Calculated properties

LiFeF4 (Pnc2) by r2SCAN+U → largest local moment 4.03 μ_B, μ_0M 0.00 T, energy of the lowest non-ferromagnetic order relative to the ferromagnetic state -53 meV per magnetic atom
Fe8O16Si3 (Pm, no. 6) by r2SCAN+U → largest local moment 3.94 μ_B, μ_0M 1.09 T, energy of the lowest non-ferromagnetic order relative to the ferromagnetic state -84 meV per magnetic atom
NiPO4 (nickel(III) phosphate) (C2/c, no. 15) by r2SCAN+rVV10 (remark: the magnetic order is undecided) → largest local moment 0.97 μ_B, μ_0M 0.20 T, magnitude of the spin polarization at the Fermi level 28 %, energy of the lowest non-ferromagnetic order relative to the ferromagnetic state 3 meV per magnetic atom
MnNa2S4Sn (P2/m, no. 10) by DFT (r2SCAN) → largest local moment 4.38 μ_B, μ_0M 0.00 T, magnitude of the spin polarization at the Fermi level 0.0 %, energy of the lowest non-ferromagnetic order relative to the ferromagnetic state -6 meV per magnetic atom
Co5H (P-1, no. 2) by DFT (r2SCAN) → largest local moment 1.80 μ_B, μ_0M 1.82 T, magnitude of the spin polarization at the Fermi level 62 %, energy of the lowest non-ferromagnetic order relative to the ferromagnetic state 129 meV per magnetic atom
As2GeMn3Ru3 (P-62m, no. 189) by DFT (r2SCAN) → largest local moment 3.90 μ_B, μ_0M 1.17 T, magnitude of the spin polarization at the Fermi level 11 %, energy of the lowest non-ferromagnetic order relative to the ferromagnetic state 44 meV per magnetic atom
KCrO2 (potassium chromite) (R-3m, no. 166) by r2SCAN+rVV10 → largest local moment 2.43 μ_B, μ_0M 0.00 T, energy of the lowest non-ferromagnetic order relative to the ferromagnetic state -15 meV per magnetic atom
FeAsO4 (ferric arsenate) (P3121, no. 152) by r2SCAN+U → largest local moment 3.84 μ_B, μ_0M 0.00 T, energy of the lowest non-ferromagnetic order relative to the ferromagnetic state -14 meV per magnetic atom; vs lab value: FeAsO4 (P21/c): ordered moment = 4.01 μB (for Fe, 4.2 K, time-of-flight neutron powder diffraction)
Co2CsF7 (Pmc21, no. 26) by r2SCAN+U → largest local moment 3.09 μ_B, μ_0M 0.00 T, energy of the lowest non-ferromagnetic order relative to the ferromagnetic state -127 meV per magnetic atom
CaCrCsF6 (F-43m, no. 216) by DFT (r2SCAN) (remark: the magnetic order is undecided) → largest local moment 2.42 μ_B, μ_0M 0.00 T, energy of the lowest non-ferromagnetic order relative to the ferromagnetic state 0.0 meV per magnetic atom
KCoI4 (P4/nbm) by r2SCAN+rVV10 → largest local moment 2.55 μ_B, μ_0M 0.00 T, energy of the lowest non-ferromagnetic order relative to the ferromagnetic state -63 meV per magnetic atom
Cr2F4K3O4 (C2, no. 5) by r2SCAN+U → largest local moment 2.38 μ_B, μ_0M 0.15 T, energy of the lowest non-ferromagnetic order relative to the ferromagnetic state 0.0 meV per magnetic atom
YbAl2O4Cl (P4/mmm) by DFT (r2SCAN) → largest local moment 0.88 μ_B, μ_0M 0.00 T, energy of the lowest non-ferromagnetic order relative to the ferromagnetic state -4 meV per magnetic atom
NaCa2Ir3O9 (Cmcm) by DFT (r2SCAN) (remark: the magnetic order is undecided) → largest local moment 0.55 μ_B, μ_0M 0.27 T, magnitude of the spin polarization at the Fermi level 27 %
F5Mn2 (P21, no. 4) by r2SCAN+U (remark: the magnetic order is undecided) → largest local moment 4.15 μ_B, μ_0M 1.21 T, energy of the lowest non-ferromagnetic order relative to the ferromagnetic state 0.0 meV per magnetic atom
perovskite sodium manganese trifluoride by r2SCAN+U → largest local moment 4.25 μ_B, μ_0M 0.00 T, energy of the lowest non-ferromagnetic order relative to the ferromagnetic state -22 meV per magnetic atom
Cl6LiTl2W (Fm-3m, no. 225) by r2SCAN+rVV10 → largest local moment 1.75 μ_B, μ_0M 0.00 T, energy of the lowest non-ferromagnetic order relative to the ferromagnetic state -16 meV per magnetic atom
AgF4Li2 (C2/c, no. 15) by DFT (r2SCAN) → largest local moment 0.57 μ_B, μ_0M 0.00 T, energy of the lowest non-ferromagnetic order relative to the ferromagnetic state -5 meV per magnetic atom
Cu2Gd2In (P4/mbm, no. 127) by DFT (r2SCAN) → largest local moment 7.17 μ_B, μ_0M 1.65 T, magnitude of the spin polarization at the Fermi level 4 %, energy of the lowest non-ferromagnetic order relative to the ferromagnetic state 18 meV per magnetic atom; vs lab value: ordered moment = 7 μB (for Gd, 2 K, saturation magnetisation per Gd)
Mn3O5 (P2/m, no. 10) by r2SCAN+U → largest local moment 3.22 μ_B, μ_0M 0.00 T, energy of the lowest non-ferromagnetic order relative to the ferromagnetic state -18 meV per magnetic atom
tetragonal europium vanadate (I41/amd, no. 141) by DFT (r2SCAN) (remark: the magnetic order is undecided) → largest local moment 5.93 μ_B, μ_0M 0.84 T, energy of the lowest non-ferromagnetic order relative to the ferromagnetic state 0.0 meV per magnetic atom
Lu2MnS4 (Fd-3m, no. 227) by DFT-PBE → largest local moment 4.13 μ_B, μ_0M 0.00 T, energy of the lowest non-ferromagnetic order relative to the ferromagnetic state -11 meV per magnetic atom
AsLiMn (C2, no. 5) by DFT (r2SCAN) → largest local moment 3.76 μ_B, μ_0M 0.00 T, magnitude of the spin polarization at the Fermi level 0.0 %, energy of the lowest non-ferromagnetic order relative to the ferromagnetic state -15 meV per magnetic atom; vs lab value: AsLiMn (tetragonal, antiferromagnetic, P4/nmm): ordered moment = 3.72 μB (for Mn, 1.6 K, neutron powder diffraction)
Mn2FePt4Ga (I4/mmm) by DFT (r2SCAN) → largest local moment 4.04 μ_B, μ_0M 0.00 T, magnitude of the spin polarization at the Fermi level 0.0 %, energy of the lowest non-ferromagnetic order relative to the ferromagnetic state -148 meV per magnetic atom
CrIY (P-3m1, no. 164) by r2SCAN+rVV10 → largest local moment 2.97 μ_B, μ_0M 0.00 T, magnitude of the spin polarization at the Fermi level 0.0 %, energy of the lowest non-ferromagnetic order relative to the ferromagnetic state -613.3 meV per magnetic atom
IrN2Th2 (I4/mmm, no. 139) by DFT (r2SCAN) → largest local moment 0.94 μ_B, μ_0M 0.12 T, magnitude of the spin polarization at the Fermi level 98 %, energy of the lowest non-ferromagnetic order relative to the ferromagnetic state 18 meV per magnetic atom
CuFe2NaO4 (C2, no. 5) by DFT (r2SCAN) → largest local moment 3.46 μ_B, μ_0M 0.00 T, energy of the lowest non-ferromagnetic order relative to the ferromagnetic state -408 meV per magnetic atom
Cl5Mn4N (P31m, no. 157) by r2SCAN+U → largest local moment 3.95 μ_B, μ_0M 0.00 T, energy of the lowest non-ferromagnetic order relative to the ferromagnetic state -113 meV per magnetic atom
Au2Cl6Re (I4/m, no. 87) by r2SCAN+rVV10 → largest local moment 1.70 μ_B, μ_0M 0.00 T, energy of the lowest non-ferromagnetic order relative to the ferromagnetic state -14 meV per magnetic atom
KTi3Cl6 (C2/m) by r2SCAN+rVV10 (remark: the magnetic order is undecided) → largest local moment 1.55 μ_B, μ_0M 0.00 T, energy of the lowest non-ferromagnetic order relative to the ferromagnetic state -109.4 meV per magnetic atom
orthorhombic lanthanum vanadite by r2SCAN+rVV10 → largest local moment 1.44 μ_B, μ_0M 0.00 T, energy of the lowest non-ferromagnetic order relative to the ferromagnetic state -42 meV per magnetic atom; vs lab value: ordered moment = 1.3 μB (distorted perovskite, for V, neutron scattering)
Mg2Mn3N10Si5 (P1, no. 1) by DFT (r2SCAN) (remark: the magnetic order is undecided) → largest local moment 3.72 μ_B, μ_0M 0.28 T, energy of the lowest non-ferromagnetic order relative to the ferromagnetic state -348 meV per magnetic atom